Simulation summary

At the r²SCAN level, PbGeSi3 in C2/m shows a heat of formation of 0.18 eV per atom.
According to vdW-DF-C09, LiZrRhGe in F-43m has a bulk modulus B0 of 145 GPa.
At the EAM (force field) level, Ni3Ag7 in C2/m shows a lowest zone-centre optic mode frequency (negative when imaginary) of 57.02 cm^-1.
At the vdW-DF-cx level, NaNbTe2 in P-6m2 shows a C33 of 89.64 GPa, a C44 of 20.03 GPa, a ν (Hill average) of 0.271, a longitudinal sound speed in the polycrystalline material of 3.833 km s⁻¹, an aggregate shear-wave velocity VS of 2.148 km s⁻¹ and a θD from the mean sound velocity of 241.3 K.
According to r²SCAN, dizirconium silicide (Zr2Si) in I4/mcm has a lattice parameter along the a axis of 6.628 Å, a c-axis lattice parameter of 5.298 Å, a theoretical density of 6.008 g/cm3 and an average nearest-neighbor distance of 2.768 Å. When Zr2Si (I4/mcm) is measured, a = 6.568 Å (CuAl2 type) and the density is 6 g/cm³ (C16).
According to HSE06, Ga3AlP2SbAs in P1 (1 GPa) has a volume of 22.6 Å³ per atom.
At the r²SCAN level, FeCoPd4Pt10 in C2/m shows an electronic density of states near the Fermi level (within about 0.4 eV) of 0.897 states/eV per atom, a degree of spin polarisation around EF of -9.17 % and a maximum local spin moment of 3.522 Bohr magnetons.
According to TASK, La2CCl2 in P-3m1 (in the Gd2CCl2 lattice) has an electron band mass of 0.52 m₀.
According to PBEsol, Sc2CoSiGe in C2/m has a volume of 16.0 Å³ per atom.
According to MACE-MPA-0 (machine-learned potential), antiperovskite Ca3SnO in Pm-3m (under uniaxial strain of +1.5% in the [111] direction, other dimensions fixed) has a strain-induced change in total energy of 2.086 meV per atom and a uniaxial stress (tension positive) of 1.903 GPa.
According to LDA, NaCaIrH6 in P4/nmm has a volume of 9.9 Å³ per atom.
At the HSE06+D3 level, rhombohedral Bi2Te3 in R-3m shows a theoretical bandgap energy of 0.80 eV. In the lab, it shows a band gap of 0.15 eV (0 K).
According to r²SCAN, Li2Lu2Pd2SnSi in R3m (on the lattice of Li2Lu2Pd2SiGe) has a θD from the mean sound velocity of 335.2 K.
At the HSE06 level, Pb3Si3N8 in P-6 shows a lattice parameter along the a axis of 8.344 Å, a c-axis lattice parameter of 3.188 Å, a theoretical density of 7.065 g/cm3, an average nearest-neighbor distance of 1.840 Å, a minimum first-shell coordination distance d_min of Pb of 2.068 Å and a longest Pb–X distance (X = first-shell neighbor) of 2.196 Å.
According to HSE06, TiMn2Se6 in P-3m1 (1 GPa) has a theoretical bandgap energy of 0.00 eV.
At the rev-vdW-DF2 level, BaAu2Bi4 in Cmmm shows a theoretical bandgap energy of 0.00 eV.
At the r²SCAN level, Sc3Hf2TaCo6 in Cmmm (in the Sc3Hf2TaIr6 lattice) shows a longitudinal sound speed in the polycrystalline material of 4.563 km s⁻¹, an aggregate shear-wave velocity VS of 2.750 km s⁻¹ and a θD from the mean sound velocity of 353.2 K.
At the optB88-vdW level, copper aluminum diselenide (CuAlSe2) in R3m shows a heat of formation of -0.60 eV per atom.
According to LDA, AgCu2Sn4 in C2/m has an electronic density of states near the Fermi level (within about 0.2 eV) of 0.367 states/eV per atom.
At the HSE06 level, In3Ga2N2As3 in Cm shows a theoretical bandgap energy of 0.00 eV.
At the r²SCAN level, B7As3Bi4 in R3m shows an electronic density of states near the Fermi level (within about 0.4 eV) of 0.032 states/eV per atom.
According to MACE-MPA-0 (machine-learned potential), Lu2AlNbO7 in Cm (remark: without LO-TO splitting) has a highest optical phonon frequency at Γ of 889 cm^-1.
At the r²SCAN+rVV10 level, Sn4H8N2S2 in C2/c (ε_biax = +2% in the (001) plane, all other strains zero) shows a hole effective mass mh* harmonically averaged over directions of 2.648 m₀, a strain-induced change in total energy of 0.998 meV per atom and a mean in-plane stress (negative in compression) of 0.469 GPa.
According to LAK, wolframite-type scandium tantalate has a theoretical bandgap energy of 4.83 eV.
At the r²SCAN level, Pt2CoAl3 in P4/mmm shows a theoretical density of 11.01 g/cm3, an average nearest-neighbor distance of 2.566 Å, a lattice parameter along the a axis of 2.833 Å, a c-axis lattice parameter of 9.958 Å and an avg. NN distance at the Pt site (14 neighbors) of 2.821 Å.
At the PBEsol level, SrVB4 in P6/mmm (in the SrTiB4 lattice) shows an electronic density of states near the Fermi level (within about 0.2 eV) of 0.408 states/eV per atom.
According to BEEF-vdW, NiCo2 in Fd-3m (in the RhCo2 lattice) has a bulk modulus B0 of 129 GPa.
According to r²SCAN+SOC, Hf3ZrBi2As2 in P3m1 has a heat of formation of -0.78 eV per atom.
According to PET-OMat-S (machine-learned potential), PtAl4Sn in P4/mmm has a bulk modulus B0 of 78 GPa.
According to PBEsol, BaBiBS4 in C2/m has a volume of 23.8 Å³ per atom. As measured, it has a volume of 24.76 Å³/atom (293 K, diffraction).
According to optB88-vdW, TiGeO4 in I-4 (remark: doubtful: it includes the strain energy of another functional's geometry) has a heat of formation of -2.33 eV per atom.
At the MVS level, alpha-cristobalite germania in P4_12_12 shows an electron band mass of 0.45 m₀.